Compound, Space group, System, Method, Remark, Result, experiment
NaAgO2, Cmcm, -, "r2SCAN with independent particles and HSE06's gap, where absorption reaches 1 per μm", "by direct transitions alone, 0.79 eV above the indirect gap", E(α = 1 μm⁻¹) 2.93 eV, -
Ga2Se3, C2221, -, an optimally tuned hybrid (PBE-based), -, SR exact-exchange weight from optimal tuning 32.6 %; quadratic spread of the Wannier function used to tune the functional 2.31 Å², -
Rb2Ga12Se13, P-6, -, HSE, -, calculated energy band gap 2.57 eV, -
Na3VS4, I-43m, -, "r2SCAN+rVV10 with independent particles and HSE06's gap, where absorption reaches 1 per μm", -, E(α = 1 μm⁻¹) 1.95 eV, -
Sb3AsO6, P1, -, derived from perturbation theory for the dielectric response (r2SCAN), -, in-plane birefringence 0.185, -
tetragonal LiInO2, -, -, r2SCAN+rVV10, -, E_form -2.00 eV per atom, -
Ti3TaC2N2, R-3m, -, r2SCAN+rVV10, -, minimum plasma frequency over polarization directions 6.57 eV, -
low-cristobalite GaPO4, -, -, r²SCAN, -, V/N 14.0 Å³ per atom, volume 13.89 Å³/atom (diffraction)
Ir2BeSi, Fm-3m, -, r²SCAN, -, electron-phonon-coupling-weighted log-average phonon energy 11.6 meV; electron–phonon coupling constant times mean square phonon energy in r2SCAN 103 meV², -
YPd2As2, I4/mmm, -, r²SCAN, -, D_calc 8.09 g/cm^3; energy relative to competing phases 100 meV atom⁻¹; DOS at EF 0.25 per eV per atom, -
HgF2, P4/nmm, -, HSE, -, calculated energy band gap 2.93 eV, -
ZrTc3Ga2, P-3m1, -, r²SCAN, -, D_calc 9.50 g/cm^3; atomisation energy per atom 5.26 eV per atom; DOS at EF 0.778 per eV per atom, -
RbNaP2O6, P1, -, r2SCAN+rVV10, -, V/N 15.1 Å³ per atom, -
CuHgSeCl, Pmc21, -, r2SCAN+D4, -, "m*_DOS,e 0.37 mₑ; minimum interband spacing to the next-higher band over near-edge electron states 0.45 eV; m*e along the lightest axis 0.31 mₑ; m*e along the heaviest axis 0.62 mₑ; splitting between the lowest and next conduction bands at the conduction band minimum 0.54 eV; hole DOS mass 1.94 mₑ", -
Cs6CdC48, P2/m, -, GGA-PBEsol, -, D_calc 3.20 g/cm^3; DOS at EF 0.27 per eV per atom, -
PbAl2Te4, I422, -, r2SCAN+rVV10, without LO-TO splitting, highest Γ-point phonon frequency 348 1/cm, -
BaRu2Sb2, I4/mmm, element: Sb, "PET-OMAD, harmonic (on a structure that the potential relaxed and DFT didn't)", -, "lowest Γ-point optical phonon frequency from a machine-learned potential (negative if imaginary) 61 1/cm; highest zone-centre mode wavenumber from an ML force field neglecting LO/TO splitting 242 1/cm; lowest phonon frequency at cell-doubling wavevectors from a machine-learning potential (negative if imaginary) 24 1/cm; frequency of the most unstable phonon mode with a machine-learned interatomic potential (negative, or 0 if all modes are stable) 0 1/cm; upper limit of the phonon spectrum predicted by an ML potential 244 1/cm; mean phonon frequency ⟨ω⟩ (MLIP) 140 1/cm", -
GeCN2, P2/c, -, r²SCAN, -, V/N 17.2 Å³ per atom, -
Zr5Sn3, P63/mcm, -, r²SCAN, -, E_form -0.63 eV per atom, "formation enthalpy -570 kJ/mol, or -0.738 eV per atom"
CaPb2F6, I4/mmm, -, r²SCAN, without LO-TO splitting, highest Γ-point phonon frequency 367 1/cm, -
ZrBeAs, P4/nmm, -, "the learned potential PET-MAD, at its own relaxed structure and not DFT's", -, MLIP-relaxed volume 15.20 Å³ per atom; MLIP formation energy (MLIP-relaxed structures) -0.552 eV per atom; ΔE_MLIP vs. competing phases (all phases MLIP-relaxed) 356 meV atom⁻¹, -
rock-salt PbSe, Fm-3m, -, r2SCAN+rVV10, -, V/N 28.9 Å³ per atom, "volume 28.67 Å³/atom (298 K, diffraction)"
ZrTiN2, R-3m, -, anisotropic Eliashberg theory in PBEsol, -, Tc obtained by solving the anisotropic Eliashberg equations 9.5 K, -
Ca3Ti2ON4, Immm, -, r2SCAN+rVV10, -, calculated energy band gap 1.19 eV, -
AcI3, P63/m, -, r²SCAN, -, r2SCAN high-frequency relative permittivity 4.58, -
AsNTeO7, P3, -, r2SCAN+D4, -, total magnetic moment per atom 0.00 μB/atom, -
MgGa2As2Se2S2, P-3m1, -, optB86b-vdW, -, E_form -0.60 eV per atom, -
TiNF, P21/c, -, optB86b-vdW, -, D_calc 4.35 g/cm^3; energy relative to competing phases 51 meV atom⁻¹, -
TiSnO3, R3m, -, HSE, -, calculated Eg^dir 2.78 eV, -
CsI4, P21/c, -, r2SCAN+rVV10, -, V/N 45.6 Å³ per atom, -
Li3BaCd2P3, P63/mmc, -, r2SCAN+rVV10, -, D_calc 4.40 g/cm^3; energy relative to competing phases 27 meV atom⁻¹; atomisation energy per atom 3.01 eV per atom, -
La2I, P-3m1, -, r²SCAN, the magnetic order is undecided, maximum atomic magnetic moment μ_max 0.18 μ_B; μ0M 0.08 T; spin polarization ratio at the Fermi energy (absolute value) 79 %; energetic preference for ferromagnetism over the lowest-lying alternative ordering 1 meV per magnetic atom, -